{"compound": "BaTiSe3", "space_group": "P3m1, No. 156", "system": "shear strain of +4.5% between the [0001] and [11-20] directions", "expt.": "unstrained BaTiSe3 (P31c): band gap = 0.2 eV (lowest absorption edge in polarised infrared transmission)", "method": "PBE0", "computed smallest direct gap [eV]": 1.970}
{"compound": "La2CCl2", "space_group": "P-3m1, No. 164", "method": "HISS", "computed band gap [eV]": 1.40}
{"compound": "HfTiVTe6", "space_group": "P3m1, No. 156", "method": "rev-vdW-DF2", "density of states within about 0.2 eV of the Fermi level [states/eV per atom]": 0.564, "spin polarisation near the Fermi level [%]": 38.34, "largest spin moment on one atom [μB]": 1.341}
{"compound": "Mg2RhAl3", "space_group": "R-3m, No. 166", "system": "pressure: 10 GPa", "method": "DFT-PBEsol", "density of states within about 0.2 eV of the Fermi level [states/eV per atom]": 0.300, "shear modulus (Hill average) [GPa]": 81.75, "Young's modulus (Hill average) [GPa]": 204.8, "elastic constant C11 [GPa]": 233.2, "elastic constant C12 [GPa]": 79.47, "elastic constant C13 [GPa]": 82.58}
{"compound": "Sc4RhCu2In", "space_group": "R-3m, No. 166", "method": "PET-OMat-S (machine-learned potential)", "elastic constant C44 [GPa]": 34.45, "Poisson's ratio (Hill average)": 0.322, "longitudinal speed of sound in a polycrystal [km/s]": 4.865, "transverse speed of sound in a polycrystal [km/s]": 2.493, "elastic Debye temperature [K]": 314.1}
{"compound": "Al2Te3", "space_group": "I41md, No. 109", "system": "[110] axis strained by +3.6%, remaining dimensions unchanged", "expt.": "unstrained Al2Te3 (hexagonal, P63mc): band gap = 2.2 eV", "method": "DFT (r2SCAN)", "computed smallest direct gap [eV]": 2.265}
{"compound": "C10H3Br2Cl2IN2", "space_group": "P1, No. 1", "system": "pressure: 1 GPa", "method": "r2SCAN+D3(BJ)", "remark": "doubtful", "electron effective mass [m_e]": 3.69}
{"compound": "CoRhCl6", "space_group": "R-3, No. 148", "method": "DFT-PBEsol", "formation energy [eV/atom]": -0.57}
{"compound": "Sc3VC2P2", "space_group": "P-3m1, No. 164", "method": "PET-MAD-S 1.6 (machine-learned potential)", "volume [Å³/atom]": 14.3}
{"compound": "Cd6S2SeTe3", "space_group": "P3m1", "method": "hybrid DFT (HSE06)", "computed smallest direct gap [eV]": 0.959}
{"compound": "CdMn3Se2Te2", "space_group": "R3m, No. 160", "method": "hybrid DFT (HSE06)", "remark": "not the ground state", "density [g/cm³]": 4.747, "mean distance to the nearest neighbour [Å]": 2.647, "lattice constant a [Å]": 4.404, "lattice constant c [Å]": 43.12, "mean distance from the Mn site to its 4 nearest neighbours [Å]": 2.691}
{"compound": "Na6CrFeSi2C2O14", "space_group": "Pm, No. 6", "system": "shear strain of +2.25% between the [010] and [100] directions", "method": "MN12-SX", "remark": "not the ground state", "largest spin moment on one atom [μB]": 4.305}
{"compound": "V6AlSn", "space_group": "Pm-3", "method": "SevenNet-0 (machine-learned potential)", "formation energy [eV/atom]": -0.10}
{"compound": "Ti3MoC3N", "space_group": "R3m, No. 160", "system": "-0.75% biaxial strain parallel to (10-10)", "method": "PET-MAD-S 1.6 (machine-learned potential)", "volume [Å³/atom]": 10.0}
{"compound": "MgPb3S3Se", "space_group": "R3m", "system": "+4.5% biaxial strain in the (0001) plane", "method": "revPBE0", "onset of strong absorption (10 per μm) [eV]": 2.905, "reflectance at 589 nm [%]": 30.85, "refractive index at 589 nm": 3.498, "extinction coefficient at 589 nm": 0.065, "refractive index at 193 nm": 1.127, "extinction coefficient at 193 nm": 2.056}
{"compound": "KCaHgSb", "space_group": "P-43m, No. 215", "method": "DD-r2SCANH", "computed band gap [eV]": 1.48}